Calculated properties

Task: estimate the BEEF-vdW result for HfTi$_{2}$AlB in P4/mmm, No. 123 (constrained to the HfTi$_{2}$InB lattice).
Answer: calculated E$_{g}$ 0.00 eV

Task: estimate the evGW0@r2SCAN result for YN in P63/mmc (+1.5% shear strain between [1-100] and [11-20]).
Answer: calculated E$_{g}$ 1.71 eV
As measured, unstrained YN (Fm-3m) has a band gap of 1.5 eV.

Q: What does HSE06 hybrid DFT give for ZnGaAlSeS$_{2}$Te in P1, No. 1?
A: The effective mass of electrons is 0.23 m0.

Task: estimate the SevenNet-l3i5+D3(BJ) (machine-learned potential) result for CCl$_{4}$ in I$\bar{4}$2m, No. 121 (remark: without LO-TO splitting).
Answer: highest Γ-point phonon frequency 647 1/cm

Task: estimate the HSE06 hybrid DFT result for Cu2CdSiS2Te2 in C2.
Answer: heat of formation -0.45 eV/atom

Q: What does HSE06 hybrid DFT give for delta′-Ti$_{2}$N in I4$_{1}$/amd, No. 141 (under biaxial strain of +2% in the (001) plane, other dimensions fixed) (remark: without LO-TO splitting)?
A: The highest Γ-point phonon frequency is 646 1/cm.

Q: What does vdW-DF3-opt2 give for YPb$_{2}$ in Cmcm, No. 63 (ε$_{biax}$ = +1.5% in the (100) plane) (remark: doubtful)?
A: The DOS within ~0.2 eV of E$_{F}$ is 0.496 states/eV per atom.

Q: What does PBEsol+D3(BJ)-ATM give for L10 VPt (+1% [001] uniaxial strain)?
A: The cell volume per atom is 13.5 Å³/atom.
Measurements on unstrained VPt (P4/mmm) find a volume of 14.08 Å³/atom (diffraction).

Task: estimate the r2SCAN+SOC result for Ba$_{2}$CuZn in R3m, No. 160.
Answer: cell volume per atom 38.0 Å³/atom

Q: What does r2SCAN meta-GGA give for BeHgS$_{2}$ in R3m, No. 160?
A: The heat of formation is -0.59 eV/atom.

Q: What does DFT (PBEsol) give for PbCd$_{4}$Se$_{5}$ in I$\bar{4}$, No. 82?
A: The Voigt–Reuss–Hill shear modulus is 8.42 GPa, the isotropic Young's modulus in the Voigt–Reuss–Hill (VRH) scheme is 23.84 GPa, the elastic stiffness c11 is 56.35 GPa, the elastic stiffness c12 is 41.48 GPa and the elastic stiffness c13 is 43.09 GPa.

Task: estimate the PBEsol+D3 result for ordered Mg$_{0.25}$Cd$_{0.75}$Se$_{0.5}$Te$_{0.5}$ in Cmm2, No. 35.
Answer: hole effective mass (harmonic mean over directions) 0.240 m0

Task: estimate the BEEF-vdW result for LiMgPdSn-type MnFeCoSi.
Answer: Voigt–Reuss–Hill shear modulus 112.9 GPa, isotropic Young's modulus in the Voigt–Reuss–Hill (VRH) scheme 290.3 GPa, elastic stiffness c11 316.9 GPa, elastic stiffness c12 180.0 GPa, elastic stiffness c44 157.9 GPa and largest single-site spin moment (m$_{max}$) 2.671 Bohr magnetons
When it is measured, the ordered moment is 2.22 μB (polycrystal, for Mn, 295 K, XMCD sum rules).

Q: What does r2SCAN+rVV10 give for BaAgSn$_{3}$ in I4mm, No. 107?
A: The heat of formation is -0.47 eV/atom.

Task: estimate the r2SCAN meta-GGA result for ordered Ga$_{2}$Te$_{1.5}$Se$_{1.5}$ in P1, No. 1 (remark: doubtful).
Answer: effective mass of electrons 0.23 m0

Q: What does PBEsol+DMFT give for ordered MnS$_{0.4}$Te$_{0.6}$ in R3m, No. 160 (remark: not the ground state)?
A: The long-time d-shell moment in the paramagnet (maximum over sites) is 4.523 Bohr magnetons and the max. instantaneous d moment is 4.564 Bohr magnetons.

Task: estimate the r2SCAN meta-GGA result for W2MoCr in Fm-3m.
Answer: cell volume per atom 14.8 Å³/atom

Q: What does MS-PBEl give for CuSi in Immm, No. 71?
A: The cell volume per atom is 13.8 Å³/atom.

Task: estimate the r2SCAN+rVV10 result for Ge3O4 in P21/c (-0.75% uniaxial strain along [001]).
Answer: lowest ω$_{opt}$(Γ) (< 0 if imaginary) 107.3 1/cm

Q: What does MACE-MPA-0 (machine-learned potential) give for CoNi$_{3}$Cu$_{2}$Sn$_{2}$ in Fmmm, No. 69?
A: The Voigt–Reuss–Hill shear modulus is 62.46 GPa, the isotropic Young's modulus in the Voigt–Reuss–Hill (VRH) scheme is 163.5 GPa, the frequency of the highest optical mode at Γ in the computed cell is 240.5 1/cm, the energy of mixing ΔE$_{mix}$ (reference states: Ni$_{2}$CuSn and Co$_{2}$CuSn, both in space group P4/mmm) is 1.003 meV atom⁻¹, the polycrystalline Poisson's ratio ν (Hill average) is 0.309 and the v$_{L}$ (polycrystal) is 4.914 km s⁻¹.

Q: What does DD-RSH-CAM give for NaGaO$_{2}$ in R$\bar{3}$m, No. 166 (ε$_{biax}$ = +2% in the (0001) plane)?
A: The calculated E$_{g}$ is 6.55 eV.

Task: estimate the r2SCAN meta-GGA result for MgCdSeTe in I212121.
Answer: cell volume per atom 30.8 Å³/atom

Q: What does DFT (PBEsol) give for InAlGaAs$_{2}$Sb in Cm, No. 8?
A: The heat of formation is -0.18 eV/atom.

Q: What does HISS give for Rb$_{2}$ZrClI$_{3}$Br$_{2}$ in Cm, No. 8 (+2% [001] uniaxial strain)?
A: The cell volume per atom is 40.2 Å³/atom.